MgZnO$_{2}$ (space group I4$_{1}$/amd), -1.6% strain applied along the [001] axis
functional: HSE12s
calculated smallest direct gap: 5.338 eV
measured: MgZnO2 (alloy, P63mc): band gap 4.5 eV (film)

BaMgZnGa$_{2}$ (space group F222)
functional: HISS
volume: 24.0 Å³/atom

Zr$_{2}$N$_{2}$Se (space group P6$_{3}$/mmc), -1% isotropic strain within the (0001) plane
functional: AM05
volume: 14.8 Å³/atom

RbMg$_{4}$Sb$_{3}$ (space group P4/mmm)
functional: LC-ωPBE+SOC
lowest optical phonon at the zone centre (negative if imaginary): 40.09 cm⁻¹